Simulation summary

G0W0 from r2SCAN run on TmBi2O4I in P4/mmm, no. 123 (remark: 4f levels left out) finished: computed band gap by G0W0 = 2.81 eV
G0W0 from r2SCAN run on ZnTe (zinc telluride), against: water finished: computed band gap by G0W0 = 2.65 eV; vs experiment: band gap 2.26 eV (298 K)
G0W0 from r2SCAN run on defect chalcopyrite zinc aluminum telluride, atoms: as cut, against: ZnTe finished: computed band gap by G0W0 = 2.96 eV
G0W0 from r2SCAN run on cesium scandium vanadium oxide Cs3ScV2O8 in P-3m1, no. 164 finished: computed band gap by G0W0 = 5.52 eV
G0W0 from r2SCAN run on LiSbF6 (lithium hexafluoroantimonate) in Fm-3m, no. 225 finished: computed band gap by G0W0 = 10.71 eV
G0W0 from r2SCAN run on PrAsO3 in P2_1/c, no. 14 (remark: 4f levels left out) finished: computed band gap by G0W0 = 5.14 eV
G0W0 from r2SCAN run on CdZn4Te4Se in Imm2, no. 44 finished: computed band gap by G0W0 = 2.25 eV
G0W0 from r2SCAN run on chalcopyrite cadmium silicon arsenide finished: computed band gap by G0W0 = 1.57 eV; vs experiment: band gap 1.6 eV
G0W0 from r2SCAN run on monoclinic indium tantalate finished: computed band gap by G0W0 = 5.76 eV
G0W0 from r2SCAN run on scandium zirconium oxide Sc2Zr3O9 in C2/m, no. 12 finished: computed band gap by G0W0 = 4.07 eV
G0W0 from r2SCAN run on chalcopyrite cadmium silicon phosphide, atoms: as cut finished: computed band gap by G0W0 = 2.10 eV; vs experiment: band gap 2.3 eV (chalcopyrite)
G0W0 from r2SCAN run on α-cesium fluorosulfite finished: computed band gap by G0W0 = 8.49 eV
G0W0 from r2SCAN run on CaSO4 in P6222 finished: computed band gap by G0W0 = 9.39 eV
G0W0 from r2SCAN run on calcium lead selenide Ca3PbSe4 in R-3m, no. 166 finished: computed band gap by G0W0 = 3.03 eV
G0W0 from r2SCAN run on monoclinic hafnium molybdate in C2/c, no. 15 finished: computed band gap by G0W0 = 4.83 eV